With PET-MAD-S 1.6 (machine-learned potential), we obtain for MoW₂O₉ (Cmmm) (ε_[001] = +0.8%, uniaxial) an energy relative to the unstrained cell of 1.451 meV/atom and a uniaxial stress, positive in tension of 3.914 GPa.
With r²SCAN+D3(BJ), we obtain for AuSbF₄ (Cmmm) a volume of 17.8 Å³ per atom.
Calculations on WMoS2Se2 (P3m1) (+1.5% biaxial strain in the (0001) plane) with PBE0@PBE yield a calculated smallest direct gap of 2.617 eV. In the lab, WMoS2Se2 (alloy, P63/mmc) shows an optical gap of 1.74 eV (nanostructure, UV-Vis absorbance).
Calculations on Mg3Ni3As4 (P-43m) with DFT (PBEsol) yield a density of 5.050 g/cm³, a mean distance to the nearest neighbour of 2.429 Å, a lattice constant a of 5.651 Å and a mean distance from the Ni site to its 4 nearest neighbours of 2.323 Å.
With SevenNet-l3i5 (machine-learned potential), we obtain for Fe₃Sb (Pm-3m) a volume of 13.6 Å³ per atom.
Calculations on scheelite-type silver pertechnetate (ε_[001] = +1%, uniaxial) with HSE06 hybrid DFT yield a calculated smallest direct gap of 2.943 eV.
With DFT (PBE), we obtain for NiPtFe₂ (P2/m) a density of states within about 0.2 eV of the Fermi level of 0.830 states/eV per atom, a mean Fermi velocity of 3.220 10⁵ m/s, a spin polarisation near the Fermi level of -54.41 % and a largest spin moment on one atom of 2.829 μB.
With DFT-LDA, we obtain for CoFePb₂O₆ (Fm-3m) a lattice constant a of 7.509 Å, a density of 9.806 g/cm³, a mean distance to the nearest neighbour of 2.033 Å, a shortest distance from O to its first shell of neighbours of 1.877 Å and a longest distance from O to its first shell of neighbours of 1.877 Å.